{"formula": "Ga4PAs3", "sg": "Amm2, #38", "xc": "optB88-vdW", "volume per atom [A^3/atom]": 23.4}
{"formula": "TiSe", "sg": "P-6m2", "xc": "GFN1-xTB (tight binding)", "volume per atom [A^3/atom]": 18.3, "experimental value": "TiSe (P63/mmc): volume 17.06 Å³/atom (diffraction)"}
{"formula": "Cu2ErAs2", "sg": "P-3m1, #164", "xc": "GGA-PBEsol", "volume per atom [A^3/atom]": 17.9}
{"formula": "Ti", "sg": "P6/mmm", "xc": "DFT-LDA", "volume per atom [A^3/atom]": 15.8, "experimental value": "Ti (P63/mmc): volume 17.64 Å³/atom (diffraction)"}
{"formula": "GaWI6", "sg": "F-43m, #216", "xc": "HSE", "volume per atom [A^3/atom]": 42.9}
{"formula": "Ti3LiO6", "sg": "Cm, #8", "xc": "r²SCAN", "volume per atom [A^3/atom]": 10.3}
{"formula": "MnNi2Sb", "sg": "P42/mmc, #131", "xc": "PET-OMat-S (machine-learned potential)", "volume per atom [A^3/atom]": 14.4, "experimental value": "MnNi2Sb (Fm-3m): volume 13.50 Å³/atom (diffraction)"}
{"formula": "Co", "sg": "Pm-3n, #223", "xc": "r²SCAN", "volume per atom [A^3/atom]": 10.9, "experimental value": "Co (Fm-3m): volume 11.17 Å³/atom (diffraction)"}
{"formula": "VW3Se8", "sg": "Pmm2", "case": "-0.5% biaxial strain in the (010) plane", "xc": "GFN1-xTB (tight binding)", "volume per atom [A^3/atom]": 17.8}
{"formula": "Al3PtFe2", "sg": "P4/mmm, #123", "case": "-2% uniaxial strain along [100]", "xc": "r²SCAN", "volume per atom [A^3/atom]": 12.3}
{"formula": "LaPt2SbAs", "sg": "P4/nmm", "xc": "PET-OMat-S (machine-learned potential)", "volume per atom [A^3/atom]": 21.7}
{"formula": "Ca3NbFe2S9", "sg": "P-3m1", "xc": "GGA-PBEsol", "volume per atom [A^3/atom]": 19.6}
{"formula": "Zn4AuHf", "sg": "P6/mmm, #191", "case": "-2.4% uniaxial strain along [0001]", "xc": "r²SCAN", "volume per atom [A^3/atom]": 15.6}
{"formula": "KAt", "sg": "Fm-3m, #225", "xc": "MS-B86bl", "volume per atom [A^3/atom]": 53.8}
{"formula": "AgBa4P", "sg": "P2/m, #10", "xc": "SG4", "volume per atom [A^3/atom]": 48.2}
{"formula": "HgCu2SiSe2Te2", "sg": "Fmm2, #42", "xc": "PET-MAD-S 1.6 (machine-learned potential)", "volume per atom [A^3/atom]": 25.3}